trigonal KLiZrF6 (P312)
functional: SCAN0
calculated band gap: 10.72 eV

orthorhombic MgSn2Sb2 (Cmc21)
functional: DFT-HSE06
mean atomic volume: 28.7 A^3/atom

orthorhombic InAlPAs (Pmm2), +1.5% uniaxial strain along [001]
functional: PET-MAD-S 1.6 (machine-learned potential)
wavenumber of the lowest-lying optical phonon at the Brillouin zone centre (negative if imaginary): 50.60 cm-1

orthorhombic SrB2Te4 (Cccm)
functional: DFT-r2SCAN
E_form: -0.38 eV atom⁻¹

tetragonal AgGaI4 (I-4), at 3 GPa
functional: r2SCAN+D3(BJ)-ATM
static k value: 6.4

Cs2PbBr6 (Fm-3m), on the lattice of Cs2TiBr6
functional: r2SCANh
calculated band gap: 1.10 eV

rhombohedral ZrHgTe2 (R-3m)
functional: DFT-PBEsol
elastic-constant Debye temperature TD: 157.4 K

tetragonal ordered AlSb0.5As0.5 (P-4m2), 2 + 2 superlattice
functional: PET-OMat-S (machine-learned potential)
mean atomic volume: 26.7 A^3/atom

tetragonal Ni4Zn3Al (I4/mmm), at 2.5 GPa
functional: DFT-HSE06
wavenumber of the lowest-lying optical phonon at the Brillouin zone centre (negative if imaginary): 162.3 cm-1

rhombohedral AuGaO2 (R-3m), at 5 GPa
functional: DFT-HSE06
volumetric strain: -2.716 %

trigonal Sn2As2Te5 (P-3m1)
functional: revPBE0
remark: doubtful
calculated Eg^dir: 0.767 eV

orthorhombic Ba6SrCa2Zn3 (Cmm2)
functional: DFT-HSE06
calculated band gap: 0.00 eV

ZnMoO4 (I41/a)
functional: DFT-HSE06
calculated Eg^dir: 3.261 eV
experiment: ZnMoO4 (P2/c): band gap 3.17 eV (powder, diffuse reflectance)

tetragonal SrCuNiP2 (I-4m2)
functional: DFT-r2SCAN
(ρλ)_c: 17.74 10⁻¹⁶ Ω m²

K2HfCl4Br2 (I4/m)
functional: DD-RSH-CAM
calculated band gap: 6.88 eV

monoclinic ScGaAl2N4 (Cm), -2% uniaxial strain along [001]
functional: DFT-HSE06
calculated band gap: 4.42 eV

monoclinic Rh4As4SeS3 (Cm)
functional: MACE-MPA-0+D3(BJ) (machine-learned potential)
B0: 171 GPa

Hf2ZrN (C2)
functional: DFT-PBEsol
B0: 156 GPa

tetragonal In2CO (P-4m2)
functional: PET-OMat-S (machine-learned potential)
mean atomic volume: 16.8 A^3/atom

MgLu2CoO6 (R-3)
functional: r2SCAN+rVV10
E_form: -2.87 eV atom⁻¹

triclinic MnIn2S2Se2 (P1)
functional: DFT-PBEsol
wavenumber of the lowest-lying optical phonon at the Brillouin zone centre (negative if imaginary): 66.68 cm-1

orthorhombic NiSi (Pmmn), +3% shear strain between [010] and [100]
functional: DFT (LDA)
remark: without LO-TO splitting
highest-frequency Γ mode without LO–TO splitting: 433 cm-1
experiment: NiSi (Pnma): highest zone-centre phonon 398 cm⁻¹ (film, Raman scattering at room temperature)

tetragonal W3Ti (P4/mmm)
functional: PET-OMAD-S (machine-learned potential)
elastic modulus C44: 74.25 GPa
VRH Poisson's ratio: 0.361
aggregate compressional wave velocity VP: 4.605 km/s
isotropic aggregate VS: 2.151 km/s
elastic-constant Debye temperature TD: 288.9 K

monoclinic Li3AgGe2O6 (P21)
functional: DFT-HSE06
calculated band gap: 2.97 eV

zinc-blende HgTe, at 2 GPa
functional: DFT-PBEsol
B0: 52 GPa
experiment: HgTe (zincblende, F-43m) at ambient pressure: bulk modulus 43 GPa

tetragonal ordered Ge0.25Si0.75 (P-4m2), at 1 GPa
functional: DFT-r2SCAN
volumetric strain: -1.085 %

SnI2 (P3m1)
functional: evGW0@r2SCAN
calculated Eg^dir: 2.813 eV
experiment: SnI2 (layered 2H-PbI2 type (1T) monolayer, P-3m1): band gap 2.94 eV (monolayer, film, scanning tunnelling spectroscopy)

tetragonal Al3AsSb2 (I-4m2)
functional: r2SCAN+rVV10
me*: 0.19 m_e

orthorhombic CdZnSnO4 (Imma)
functional: DFT-PBEsol
wavenumber of the lowest-lying optical phonon at the Brillouin zone centre (negative if imaginary): 51.67 cm-1
average κL at room temperature: 7.662 W/m-K
orientation-averaged phonon thermal conductivity at room temperature for isotopically pure material: 7.799 W/m-K

monoclinic MgZnPb2Br8 (C2/m)
functional: SevenNet-l3i5+D3(BJ) (machine-learned potential)
mean atomic volume: 30.4 A^3/atom

tetragonal V3Nb (P4/mmm)
functional: DFT-r2SCAN
D(E) averaged from about 0.2 eV below to about 0.2 eV above EF: 1.725 states/eV per atom
average Fermi velocity: 3.515 10⁵ m/s
polarization-averaged intraband plasma energy: 7.423 eV
ħω_p,ab: 7.397 eV
bare c-axis plasma frequency ωp,c: 7.475 eV
⟨ρλ⟩ (orientational average): 3.951 10⁻¹⁶ Ω m²

tetragonal ordered Mg0.25Cd0.75At2 (I-42m)
functional: PET-MAD-S 1.6+D3(BJ) (machine-learned potential)
E_form: -0.76 eV atom⁻¹